PbCu$_{2}$O$_{2}$ (C2/c, #15) / LAK / volume 16.5 Å³/atom [lab value: volume 15.08 Å³/atom (diffraction)]